DFT results

Task: estimate the r2SCAN+D4 result for hexagonal WMo2Se6 (space group P-6m2).
Answer: atomic volume 21.4 Å³/atom

Q: What does r2SCAN+rVV10 give for Cd2SnSiP4 (space group I-4)?
A: The total magnetic moment per atom is 0.00 Bohr magnetons per atom.

Q: What does phonons alone in r2SCAN, at 300 K give for TaGaAl2 (space group I4/mmm)?
A: The r2SCAN electron mean free path at 300 K is 34.1 nm.

Task: estimate the r2SCAN result for cubic ScTiCo6 (space group Fm-3m).
Answer: mass per unit volume 7.61 g cm⁻³, E_hull (compound itself excluded from the hull) 124 meV/atom, cohesive energy E_c 4.72 eV per atom and DOS at E_F 0.49 per eV per atom

Q: What does r2SCAN+rVV10 give for orthorhombic TiW2NiB3 (space group Cmc2_1)?
A: The atomic volume is 10.2 Å³/atom.

Q: What does PBEsol give for orthorhombic Hg3Pb (space group Cmmm)?
A: The mass per unit volume is 12.89 g cm⁻³ and the DOS at E_F is 0.43 per eV per atom.

Task: estimate the r2SCAN result for rhombohedral Bi2ZnZrO6 (space group R3).
Answer: total magnetic moment per atom 0.00 Bohr magnetons per atom

Q: What does HSE06 give for monoclinic HgTaF6 (space group C2/m)?
A: The optical permittivity ε_opt is 2.08, the lowest optical phonon frequency ω_opt(Γ) is 15 cm-1 and the highest Γ-point phonon frequency including LO–TO splitting is 713 cm-1.

Task: estimate the r2SCAN+rVV10 result for monoclinic Rb2MgSiSe4 (space group C2).
Answer: computed minimum direct band gap 3.01 eV

Q: What does Boltzmann equation in PET-MAD, on a structure that the potential relaxed and DFT didn't give for tetragonal BaTe3 (space group P-42_1m) (temperature: 300)?
A: The wave-like tunneling fraction of κ_L at 300 K from the Boltzmann transport equation with a machine learning potential is 15 %, the four-phonon scattering fraction for heat-carrying phonons at 300 K (BTE, MLIP) is 10 % and the MLIP-BTE mean free path Λ_50 at 50% thermal conductivity accumulation at 300 K is 6.0 nm.

Task: estimate the r2SCAN+rVV10 result for Bi2S2IBr (space group Pmm2).
Answer: conduction-band effective mass 0.22 m0

Task: estimate the HSE06 result for orthorhombic SrNbO2N (space group Ima2).
Answer: computed bandgap 1.38 eV
Measurements on SrNbO2N (perovskite, I4/mcm) find a band gap of 1.8 eV (powder, UV-vis diffuse reflectance spectroscopy).

Q: What does r2SCAN+D4 give for trigonal Bi2Ge2As2Se3 (space group P-3m1)?
A: The enthalpy of formation is -0.21 eV per atom.

Q: What does r2SCAN+rVV10 give for triclinic ordered In0.5Ga0.5S (space group P-1)?
A: The atomic volume is 22.3 Å³/atom.

Task: estimate the r2SCAN result for orthorhombic HfZrPdN (space group Cmcm).
Answer: enthalpy of formation -1.28 eV per atom

Q: What does r2SCAN give for rhombohedral BaTiF6 (space group R-3m)?
A: The atomic volume is 14.3 Å³/atom.